Calculated properties

[SCAN] NaCl-type lithium iodide: mean atomic volume = 27.0 Å³ per atom; vs experiment: volume 27.00 Å³/atom (diffraction)
[r2SCANh] caesium antimony bromide (P3̄m1): mean atomic volume = 38.5 Å³ per atom; vs experiment: volume 37.80 Å³/atom (diffraction)
[r2SCAN+D3] hexagonal cadmium monosulfide: mean atomic volume = 25.0 Å³ per atom; vs experiment: volume 25.12 Å³/atom (diffraction)
[rev-vdW-DF2] potassium cyanide (Pmmn): mean atomic volume = 22.2 Å³ per atom
[PET-MAD (a learned potential that was trained on r2SCAN), at its own relaxed structure and not DFT's] beta-NbPt₃: mean atomic volume = 15.7 Å³ per atom; vs experiment: volume 15.35 Å³/atom (diffraction)
[HSEsol] KCu4AsS4 (P21): mean atomic volume = 19.1 Å³ per atom; vs experiment: volume 19.65 Å³/atom (293 K, diffraction)
[HSE06 hybrid DFT] 2H-stannic sulfide (P3̄m1): mean atomic volume = 26.3 Å³ per atom
[r2SCAN+rVV10] spinel-type potassium mercuricyanide: mean atomic volume = 23.4 Å³ per atom; vs experiment: volume 23.61 Å³/atom (diffraction)
[PET-MAD (a learned potential that was trained on r2SCAN), at its own relaxed structure and not DFT's] TaCl4 (C2/m): mean atomic volume = 26.0 Å³ per atom; vs experiment: volume 24.57 Å³/atom (diffraction)
[B3LYP] full-Heusler Ni₂TiSn: mean atomic volume = 14.4 Å³ per atom; vs experiment: volume 14.11 Å³/atom (diffraction)
[PBE0] orthorhombic perchlorate of potash: mean atomic volume = 15.8 Å³ per atom; vs experiment: volume 14.80 Å³/atom (120 K, diffraction)
[optB86b-vdW] SrMn₂As₂ (P3̄m1): mean atomic volume = 21.8 Å³ per atom